Simulation summary

Crystal; Symmetry; Case; measured; Method; Remark; Formation energy [eV per atom]
GaAlNb2Zr2; #99; (1+1) SL; -; PET-MAD-S 1.6 (machine-learned potential); -; -0.41
MnLi2Br2Cl2; #65; (1+1) SL; -; PBEsol; -; -1.42
AgAsSe; Pnma; -; -; HSE06; doubtful: it includes the strain energy of another functional's geometry; -0.13
AlScAg2O4; #10; (1+1) SL; -; HSE06; -; -2.17
Ru2Hf2SiGe; #187; (1+1) SL; -; r2SCAN; -; -0.65
Co2ZrSi2; I4/mmm; -; -; PBEsol; -; -0.88
Fe2WMoTa4; #123; (1+1) SL; -; TM; doubtful: it includes the strain energy of another functional's geometry; -0.12
D019 AlTi3; -; -; formation enthalpy = -100 kJ/mol; BEEF-vdW; doubtful: it includes the strain energy of another functional's geometry; -0.29
GaAlAg2Pd4; #47; (1+1) SL; -; SG4; doubtful: it includes the strain energy of another functional's geometry; -0.53
RhIrGe2; #14; (2+2) SL; -; PBEsol; -; -0.46
MoAs2; #36; -; -; PET-OMAD-S (machine-learned potential); -; -0.27
Ga2CdZnO5; #160; (2+2) SL; -; r2SCAN; -; -1.71
PbRuNbLi; #216; -; -; PBEsol; -; -0.11
Pt2Ni2Ti; #10; (1+1) SL; -; mBEEF; doubtful: it includes the strain energy of another functional's geometry; -0.31
YPtPdIn; P63mc; -; -; LDA; doubtful: it includes the strain energy of another functional's geometry; -0.92
AuSrP; #119; -; -; r²SCAN+SOC; doubtful: it includes the strain energy of another functional's geometry; -0.97
MgAgSc2; #63; -; -; MACE-MPA-0 (machine-learned potential); -; -0.14
Zr2FeZn; P4/mmm; -; -; SevenNet-l3i5 (machine-learned potential); doubtful: it relaxed to a cell whose proportions differ from the given one's by over 8%; -0.30
Ir3Cd3Nb2; #166; (1+1) SL; -; LDA; -; 0.06
VB; #62; -; VB (Cmcm): formation enthalpy = -138.49 kJ/mol (298 K); RPA@r²SCAN; -; -0.84
SnMg2SiN4; #6; (2+2) SL; -; PBEsol+D3(BJ); doubtful: it includes the strain energy of another functional's geometry; -0.79
AuAgV; #8; (1+1) SL; -; LAK; doubtful: it includes the strain energy of another functional's geometry; 0.31
CuAsSe; #62; -; -; AM05; doubtful: it includes the strain energy of another functional's geometry; -0.01
CuAu-ordered CuInS2; P-4m2; -; CuInS2 (I-42d): formation enthalpy = -0.574 eV per atom (give or take 0.034, from 902 to 1,110 K, by Knudsen-cell mass spectrometry); HSE06; -; -0.64
CdMgTe2; #12; -; -; AM05; doubtful: it includes the strain energy of another functional's geometry; -0.51
PbZr3; #194; -; -; r²SCAN+rVV10; doubtful: it includes the strain energy of another functional's geometry; -0.22
InSH; #6; -; -; r²SCAN+D3(BJ); -; -0.49
CrVMoTaC2; #6; (1+1) SL; -; OFR2; doubtful: it includes the strain energy of another functional's geometry; -0.35
B2 RhGa; Pm-3m; -; formation enthalpy = -146 kJ/mol (give or take 0.024, by direct synthesis calorimetry); HSE06; doubtful: it includes the strain energy of another functional's geometry; -0.93
A15 GaV3; #223; -; -; PBEsol; -; -0.21
VPd2Pt2; P4/n; 2 + 2 superlattice; -; r2SCAN; -; -0.32
GePoS; #11; -; -; OFR2; doubtful: it includes the strain energy of another functional's geometry; -0.02